Crystal	Symmetry	experiment	Theory	Mean atomic volume [A^3/atom]
Te1 Zr1	P-6m2, hexagonal	volume = 23.68 Å³/atom (diffraction)	PET-OMAD-S (machine-learned potential)	23.4